Simulation summary

Within PBE+D4, β-NaS (uniaxial [0001] strain of +1%) is found to have a volume of 22.0 A^3/atom. As measured, unstrained NaS (R-3m) has a volume of 26.23 Å³/atom (diffraction).